Computed values

HSE06 run on Bi1 S6 Ta3 (R-3c, rhombohedral) finished: calculated lowest direct bandgap = 0.18 eV, ρ = 7.65 g/cc
r2SCANh run on KLi3Lu4Si4O16 (P1) finished: calculated lowest direct bandgap = 6.08 eV, ρ = 5.48 g/cc, energy above the lowest-energy combination of other phases = 34 meV per atom
HSE06 run on Ba1 O5 Sn2 (Cmce, orthorhombic) finished: calculated lowest direct bandgap = 3.33 eV, ρ = 6.49 g/cc, energy above the lowest-energy combination of other phases = 106 meV per atom
HSE06 run on Na2Sr2(SO4)3 (I213) finished: calculated lowest direct bandgap = 7.20 eV, calculated Eg^SOC = 7.12 eV, ρ = 3.08 g/cc, energy above the lowest-energy combination of other phases = 45 meV per atom
HSE06 run on MgSiAs2 (P-42c) finished: calculated lowest direct bandgap = 1.16 eV; vs experiment: MgSiAs2 (I-42d): band gap 1.83 eV
HSE06 run on Ca2 In2 Rb1 Te8 Y3 (C2/m, monoclinic) finished: calculated lowest direct bandgap = 1.45 eV
HSE06 run on ordered GeSe0.5S0.5 (Pmc21, orthorhombic) finished: calculated lowest direct bandgap = 1.70 eV, calculated Eg^SOC = 1.37 eV; vs experiment: GeSe0.5S0.5 (alloy, Pnma): smallest direct gap 1.38 eV (polarised absorption and photoreflectance), band gap 1.28 eV (optical absorption)
HSE06 run on ordered Sn0.125Ge0.375Si0.5 (I-42m, tetragonal) finished: calculated lowest direct bandgap = 1.06 eV, ρ = 4.10 g/cc, energy above the lowest-energy combination of other phases = 71 meV per atom
HSE06 run on Al1 Ga1 Hf1 N4 Zn1 (I-4, tetragonal) finished: calculated lowest direct bandgap = 4.19 eV, ρ = 6.79 g/cc, energy above the lowest-energy combination of other phases = 95 meV per atom
PBE0 run on Cd1 F5 Lu1 (P21/c, monoclinic) finished: calculated lowest direct bandgap = 7.60 eV, ρ = 7.09 g/cc
HSE06 run on Ba2 O6 Pt1 Ti1 (Fm-3m, cubic) finished: calculated lowest direct bandgap = 2.48 eV
HSE06 run on MgSnP2 (P-4m2) finished: calculated lowest direct bandgap = 1.43 eV
HSE06 run on Ca4 Co1 Hf5 O28 Ta1 Ti5 (P1, triclinic) finished: calculated lowest direct bandgap = 3.64 eV, calculated Eg^SOC = 3.62 eV
r2SCANh run on PbTiMoO6 (P3) finished: calculated lowest direct bandgap = 3.44 eV, ρ = 5.96 g/cc
HSEsol run on Mo1 O3 (P63, hexagonal) finished: calculated lowest direct bandgap = 3.95 eV, calculated Eg^SOC = 3.62 eV, ρ = 5.03 g/cc, energy above the lowest-energy combination of other phases = 68 meV per atom; vs experiment: Mo1 O3 (Pnma): band gap 2.9 eV (crystalline); Mo1 O3 (orthorhombic alpha-Mo1 O3, Pnma): smallest direct gap 3.2 eV (nanostructure, diffuse reflectance spectroscopy); Mo1 O3 (orthorhombic, Pnma): density 4.71 g/cm³
HSE06 run on Nd1 Sb1 Se1 (Pnma, orthorhombic) (remark: 4f levels left out) finished: calculated lowest direct bandgap = 0.86 eV, calculated Eg^SOC = 0.39 eV
HSE06 run on As4 B30 P1 Si4 (P-1, triclinic) finished: calculated lowest direct bandgap = 3.64 eV
r2SCAN+U run on Ca1 Cr1 O7 P2 (P-1, triclinic) finished: calculated lowest direct bandgap = 2.66 eV
HSE06+D3 run on F8 S1 Si1 (R3m, rhombohedral) finished: calculated lowest direct bandgap = 7.19 eV, ρ = 2.29 g/cc, energy above the lowest-energy combination of other phases = 76 meV per atom
r2SCAN+U run on Fe2 Li1 O8 Rh3 (R-3m, rhombohedral) finished: calculated lowest direct bandgap = 1.15 eV
HSE06+D3 run on Al1 Se1 (R3m, rhombohedral) finished: calculated lowest direct bandgap = 3.06 eV, ρ = 3.68 g/cc, energy above the lowest-energy combination of other phases = 40 meV per atom
HSE06 run on SiO2 (P21) finished: calculated lowest direct bandgap = 7.54 eV; vs experiment: SiO2 (P42/mnm): optical gap 8.75 eV (single crystal, 290 K, optical absorption threshold)
r²SCAN run on O9 Pb2 Sb2 Si2 (P21/c, monoclinic) finished: calculated lowest direct bandgap = 3.09 eV
HSE06 run on La3 O3 Sb1 (Pnma, orthorhombic) finished: calculated lowest direct bandgap = 1.24 eV